We ran HSE06 on chalcopyrite silver indium selenide in I-42d, no. 122 and found that its calculated band gap is 0.94 eV. Experiment gives it a band gap of 1.2 eV (chalcopyrite, 298 K).

We ran HSE06 on Sn2PbSi in C2 and found that its calculated band gap is 0.00 eV.

When MgCd4ZnSe6 in P3m1, no. 156 is calculated with HSE06, the calculated band gap is 1.81 eV.

We ran MS2 on NbAl in P63/mmc, no. 194 and found that its calculated band gap is 0.00 eV.

When Bi2Si2O7 in C2/m, no. 12 (under an applied pressure of 6 GPa) is calculated with mBEEF, the calculated band gap is 2.84 eV.

When MnIr3 in P4/mmm, no. 123 (under biaxial strain of +0.75% in the (110) plane) is calculated with PBEsol (remark: not the ground state), the calculated band gap is 0.00 eV.

When In2PBi in P3m1, no. 156 is calculated with HLE17, the calculated band gap is 0.00 eV.

When Rb2Sb2STe3 in P1 is calculated with r²SCAN+D3(BJ), the calculated band gap is 1.43 eV.

We ran HSE06 on Li3Rh6SiGe2 in Immm, no. 71 and found that its calculated band gap is 0.00 eV.

When TiNbGe4 in F222, no. 22 is calculated with HISS, the calculated band gap is 0.00 eV.

We ran HSE06 on barium trisulfide in Aea2, no. 41 (+2.4% [010] uniaxial strain) and found that its calculated band gap is 2.20 eV. Experimentally, BaS3 (P-421m) has a band gap of 2.51 eV (nanostructure, diffuse reflectance).

When TaNbPd2 in P4mm, no. 99 (lattice parameters set to TaVPd2 values) is calculated with rev-vdW-DF2, the calculated band gap is 0.00 eV.

When CaLaIr in P3m1, no. 156 is calculated with TPSS, the calculated band gap is 0.00 eV.

We ran HSE06 on HgSc2Se2Te2 in C2, no. 5 (under biaxial strain of +3% in the (001) plane) and found that its calculated band gap is 1.80 eV.

We ran HSE06 on Sr2SSe in R-3m, no. 166 and found that its calculated band gap is 3.20 eV.

When Cd2HfO4 in C2/m, no. 12 ((001)-plane biaxial strain: +2.25%, cell clamped out of plane) is calculated with DD-RSH-CAM, the calculated band gap is 4.11 eV.